Q: What does PBE+U give for BaNiFeF7 (C2)?
A: The unit-cell parameter a is 10.94 angstrom, the cell parameter along the b axis is 10.02 angstrom, the unit-cell parameter c is 5.616 angstrom and the ∠(a, c) of the conventional cell is 117.6 degrees.

Q: What does DFT (PBE) give for Al2 As2 In3 Sb3 (Imm2)?
A: The unit-cell parameter a is 4.443 angstrom, the cell parameter along the b axis is 4.445 angstrom, the unit-cell parameter c is 31.30 angstrom, the D_calc is 4.908 g/cc and the mean NN distance is 2.680 angstrom.

Q: What does DFT (PBE) give for Al1 Ga1 In3 Sb5 (P1) (Cm-type order, 42% pairs of dissimilar atoms)?
A: The unit-cell parameter a is 4.565 angstrom, the cell parameter along the b axis is 7.935 angstrom, the unit-cell parameter c is 10.24 angstrom, the D_calc is 5.149 g/cc and the mean NN distance is 2.749 angstrom.

When Ni3Fe (Pm-3m) is measured, a = 3.552 Å (Cu3Au (L1_2) type, ordered state).
Q: What does DFT (PBE) give for L12 Ni3Fe (Pm-3m)?
A: The unit-cell parameter a is 3.546 angstrom, the D_calc is 8.637 g/cc and the mean NN distance is 2.507 angstrom.

Task: estimate the DFT (PBEsol) result for Bi2 Sb2 Se1 Te5 (Cm).
Answer: unit-cell parameter a 20.19 angstrom, cell parameter along the b axis 4.279 angstrom, unit-cell parameter c 7.427 angstrom, D_calc 7.182 g/cc, mean NN distance 2.989 angstrom and ∠(a, c) of the conventional cell 96.66 degrees

Q: What does DFT (PBEsol) give for In4PAsSb2 (Pmm2)?
A: The unit-cell parameter a is 4.424 angstrom, the cell parameter along the b axis is 4.424 angstrom, the unit-cell parameter c is 12.48 angstrom, the D_calc is 5.497 g/cc and the mean NN distance is 2.685 angstrom.

In the lab, unstrained HfAl3 (I4/mmm) shows a density of 6.31 g/cm³ (X-ray). In the lab, unstrained HfAl3 (ZrAl3 type (DO23), I4/mmm) shows a = 3.98 Å (slightly Al-rich).
Task: estimate the DFT (r2SCAN) result for D023 HfAl3 (ε_biax = +1% in the (110) plane).
Answer: unit-cell parameter a 3.986 angstrom, unit-cell parameter c 17.23 angstrom, D_calc 6.295 g/cc, mean NN distance 2.801 angstrom, minimum first-shell distance around Al 2.800 angstrom and longest Al–neighbour distance in the first coordination sphere 3.005 angstrom

When GeTe (Fm-3m) is measured, a = 6.01 Å (β, rock-salt, high-temperature phase, stable above 630-700 K) and the density is 6.16 g/cm³ (cubic, 298 K).
Q: What does DFT (PBE) give for cubic GeTe (Fm-3m)?
A: The unit-cell parameter a is 6.017 angstrom, the D_calc is 6.106 g/cc and the mean NN distance is 3.008 angstrom.

Task: estimate the DFT-LDA result for Ag1 Cl6 Cu5 (P3m1).
Answer: unit-cell parameter a 3.674 angstrom, unit-cell parameter c 19.03 angstrom, D_calc 4.762 g/cc, mean NN distance 2.254 angstrom, minimum first-shell distance around Cl 2.219 angstrom and longest Cl–neighbour distance in the first coordination sphere 2.435 angstrom

Q: What does DFT (PBEsol) give for Ru4Ge3Sn (R3) (+2.4% biaxial strain in the (0001) plane)?
A: The unit-cell parameter a is 7.040 angstrom, the unit-cell parameter c is 8.535 angstrom, the D_calc is 10.07 g/cc, the mean NN distance is 2.498 angstrom, the minimum first-shell distance around Ge is 2.480 angstrom and the longest Ge–neighbour distance in the first coordination sphere is 3.109 angstrom.

Q: What does DFT (PBE) give for Cd1 Si1 Zn1 (P-6m2) (under 8 GPa pressure)?
A: The unit-cell parameter a is 4.137 angstrom, the unit-cell parameter c is 10.52 angstrom, the D_calc is 6.576 g/cc and the mean NN distance is 2.558 angstrom.

When unstrained NiCl2 (R-3m) is measured, a = 3.478, c = 17.41 Å. When unstrained NiCl2 (hexagonal, R-3m) is measured, the density is 3.55 g/cm³ (298 K).
Q: What does PBE+D3(BJ) give for CdCl2-type NiCl2 (ε_biax = -1% in the (0001) plane)?
A: The unit-cell parameter a is 3.414 angstrom, the unit-cell parameter c is 17.19 angstrom, the D_calc is 3.720 g/cc, the mean NN distance is 2.375 angstrom, the minimum first-shell distance around Cl is 2.375 angstrom and the longest Cl–neighbour distance in the first coordination sphere is 2.375 angstrom.

Q: What does DFT (PBE) give for WMoN2 (P3m1)?
A: The unit-cell parameter a is 2.938 angstrom, the unit-cell parameter c is 6.359 angstrom, the D_calc is 10.75 g/cc and the mean NN distance is 1.995 angstrom.

Task: estimate the r2SCAN+rVV10 result for I2 O1 Te1 V2 (P4mm) (under 4 GPa pressure).
Answer: unit-cell parameter a 3.840 angstrom, unit-cell parameter c 8.545 angstrom, D_calc 6.580 g/cc, mean NN distance 2.477 angstrom, minimum first-shell distance around V 1.938 angstrom and longest V–neighbour distance in the first coordination sphere 1.938 angstrom

When GeSb2Te4 (R-3m) is measured, a = 4.25, c = 41 Å (selected-area electron diffraction) and the density is 6.467 g/cm³ (stable, layered, calculated from lattice parameters).
Task: estimate the DFT (PBEsol) result for GeSb2Te4 (R-3m).
Answer: unit-cell parameter a 4.246 angstrom, unit-cell parameter c 38.83 angstrom, D_calc 6.793 g/cc, mean NN distance 2.982 angstrom, minimum first-shell distance around Te 2.933 angstrom and longest Te–neighbour distance in the first coordination sphere 3.244 angstrom

Task: estimate the DFT (PBE) result for Ta1 W6 (Fmmm) (ε_biax = -2% in the (010) plane).
Answer: unit-cell parameter a 3.132 angstrom, cell parameter along the b axis 4.609 angstrom, unit-cell parameter c 31.00 angstrom, D_calc 19.06 g/cc, mean NN distance 2.701 angstrom and minimum first-shell distance around Ta 2.755 angstrom

Q: What does DFT (PBE) give for an atomically thin sheet of Mo1 S10 Ta4?
A: The unit-cell parameter a is 3.310 angstrom, the cell parameter along the b axis is 28.73 angstrom, the mean NN distance is 2.458 angstrom and the vertical distance between the top and bottom atoms is 3.158 angstrom.

Q: What does PBE+U give for Cs1 F4 K1 Mn1 (P4/mmm)?
A: The unit-cell parameter a is 4.329 angstrom and the unit-cell parameter c is 14.33 angstrom.

Q: What does DFT (PBEsol) give for Ti3MoSi8 (C222) (+0.5% biaxial strain in the (001) plane)?
A: The unit-cell parameter a is 4.745 angstrom, the cell parameter along the b axis is 8.199 angstrom, the unit-cell parameter c is 8.474 angstrom, the D_calc is 4.677 g/cc, the mean NN distance is 2.508 angstrom and the minimum first-shell distance around Si is 2.494 angstrom.

Q: What does DFT (PBEsol) give for Cr1 Mo2 N4 Ta1 (P-6m2)?
A: The unit-cell parameter a is 2.821 angstrom, the unit-cell parameter c is 11.10 angstrom, the D_calc is 10.43 g/cc, the mean NN distance is 2.122 angstrom, the minimum first-shell distance around Ta is 2.167 angstrom and the longest Ta–neighbour distance in the first coordination sphere is 2.167 angstrom.

Q: What does DFT (PBE) give for Al1 Ga1 In2 O6 (Cm) (+1.6% axial strain in the [010] direction)?
A: The unit-cell parameter a is 12.51 angstrom, the cell parameter along the b axis is 3.290 angstrom, the unit-cell parameter c is 6.031 angstrom, the D_calc is 5.709 g/cc, the mean NN distance is 1.931 angstrom and the minimum first-shell distance around O is 1.802 angstrom.

Q: What does DFT (PBEsol) give for Bi2 Ca1 Pd4 Zr1 (R-3m) (ε_biax = +1.5% in the (0001) plane)?
A: The unit-cell parameter a is 4.840 angstrom, the unit-cell parameter c is 23.64 angstrom, the D_calc is 10.13 g/cc, the mean NN distance is 2.767 angstrom, the minimum first-shell distance around Bi is 2.782 angstrom and the longest Bi–neighbour distance in the first coordination sphere is 3.474 angstrom.

Q: What does PBE+U give for F7 Li3 Mn2 (C2/c)?
A: The unit-cell parameter a is 10.96 angstrom, the cell parameter along the b axis is 5.259 angstrom, the unit-cell parameter c is 9.904 angstrom and the ∠(a, c) of the conventional cell is 100.0 degrees.

Task: estimate the DFT (PBE) result for ordered Si0.5Ge0.125Sn0.375 (Cm) (ε_biax = +1.2% in the (001) plane).
Answer: unit-cell parameter a 8.519 angstrom, cell parameter along the b axis 8.447 angstrom, unit-cell parameter c 5.912 angstrom, D_calc 4.224 g/cc, mean NN distance 2.518 angstrom and minimum first-shell distance around Ge 2.497 angstrom

Task: estimate the DFT (PBE) result for Ba2 O6 Sn1 Ti1 (Pmm2) (under 9 GPa pressure).
Answer: unit-cell parameter a 4.041 angstrom, cell parameter along the b axis 8.040 angstrom, unit-cell parameter c 4.075 angstrom, D_calc 6.739 g/cc, mean NN distance 2.129 angstrom and minimum first-shell distance around Sn 2.020 angstrom

Q: What does PBE+D3(BJ) give for Br1 Mo1 Sb1 (P-6m2)?
A: The unit-cell parameter a is 3.239 angstrom, the unit-cell parameter c is 14.26 angstrom, the D_calc is 7.629 g/cc, the mean NN distance is 2.717 angstrom, the minimum first-shell distance around Mo is 2.651 angstrom and the longest Mo–neighbour distance in the first coordination sphere is 2.784 angstrom.

Q: What does DFT (PBEsol) give for ordered Si0.5Ge2.5N4 (Pm)?
A: The unit-cell parameter a is 7.968 angstrom, the cell parameter along the b axis is 3.052 angstrom, the unit-cell parameter c is 7.983 angstrom, the D_calc is 4.964 g/cc, the mean NN distance is 1.806 angstrom and the ∠(a, c) of the conventional cell is 119.9 degrees.

Q: What does PBE+D3(BJ) give for Pt1 S8 Sn2 Ti1 (P2/m) (-0.75% axial strain in the [100] direction)?
A: The unit-cell parameter a is 6.219 angstrom, the cell parameter along the b axis is 3.579 angstrom, the unit-cell parameter c is 10.86 angstrom, the D_calc is 5.060 g/cc, the mean NN distance is 2.448 angstrom and the minimum first-shell distance around Pt is 2.397 angstrom.

Task: estimate the DFT (PBEsol) result for MgGeSb2 (Pna21) (-1% biaxial strain in the (001) plane).
Answer: unit-cell parameter a 7.529 angstrom, cell parameter along the b axis 8.922 angstrom, unit-cell parameter c 7.342 angstrom, D_calc 4.585 g/cc, mean NN distance 2.665 angstrom and minimum first-shell distance around Ge 2.622 angstrom

Task: estimate the rev-vdW-DF2 result for Au1 Fe1 O1 S1 (R3m) (ε_biax = +1.2% in the (0001) plane).
Answer: unit-cell parameter a 2.899 angstrom, unit-cell parameter c 24.59 angstrom, D_calc 8.375 g/cc, mean NN distance 2.251 angstrom, minimum first-shell distance around Fe 1.933 angstrom and longest Fe–neighbour distance in the first coordination sphere 1.933 angstrom

Task: estimate the DFT (PBEsol) result for K2 Nb1 O6 Ta1 (Pm).
Answer: unit-cell parameter a 4.007 angstrom, cell parameter along the b axis 3.980 angstrom, unit-cell parameter c 7.990 angstrom, D_calc 5.839 g/cc, mean NN distance 2.108 angstrom and ∠(a, c) of the conventional cell 90.05 degrees

Task: estimate the DFT (PBE) result for CsCrP2Te7 (C2) (-1% uniaxial strain along [100]).
Answer: unit-cell parameter a 10.10 angstrom, cell parameter along the b axis 11.21 angstrom, unit-cell parameter c 7.812 angstrom, D_calc 4.293 g/cc, mean NN distance 2.663 angstrom and minimum first-shell distance around Cr 2.672 angstrom